Calculated properties

Within SG4, Ti2InN (P63/mmc) is found to have a V/N of 14.0 Å³/atom.

RbKAg2Se2 (P-3m1) was studied in GGA-PBEsol, where its V/N equals 27.7 Å³/atom.

PdTeSe (P2$_{1}$/c, No. 14) was studied in DFT-LDA (remark: doubtful: this method may have relaxed the cell to another structure than the given one), where its V/N equals 21.0 Å³/atom.

NiVF6 (R-3) was studied in GGA-PBEsol (remark: not the ground state), where its V/N equals 12.0 Å³/atom.

Zr$_{3}$S$_{5}$Te (P3m1, No. 156) (at a pressure of 1.5 GPa) was studied in DFT-LDA, where its V/N equals 21.4 Å³/atom.

InNiY (P$\bar{6}$2m, No. 189) was studied in OFR2, where its V/N equals 19.5 Å³/atom.

Ni$_{2}$V$_{3}$ (I4/mmm, No. 139) (+2% [001] uniaxial strain) was studied in GGA-PBEsol, where its V/N equals 11.8 Å³/atom.

Mg$_{2}$NaKAs$_{2}$ (P4mm, No. 99) was studied in PBE0, where its V/N equals 25.1 Å³/atom.

Within GGA-PBEsol, NiAuBaAs$_{2}$ (I$\bar{4}$m2, No. 119) is found to have a V/N of 20.8 Å³/atom.

Within GGA-PBEsol, Au6Zn2Cu (P-1) is found to have a V/N of 15.6 Å³/atom.

Experimentally, ZnO (P63mc) has a volume of 11.90 Å³/atom (293 K, diffraction). ZnO was studied in HSE, where its V/N equals 11.9 Å³/atom.

In experiments on AlCuS2 (I-42d), the volume is 18.57 Å³/atom (diffraction). CuAu-ordered AlCuS$_{2}$ was studied in GGA-PBEsol, where its V/N equals 18.0 Å³/atom.